According to PBEsol, trigonal BaAlSiH (space group P3m1) has a theoretical density of 3.945 g/cm^3, a mean nearest-neighbour distance of 2.140 Å, a unit cell dimension a of 4.300 Å, a c lattice constant of 5.084 Å and a mean Ba-site bond distance (CN = 3) of 2.558 Å. In experiments on it, a = 4.309 Å (powder).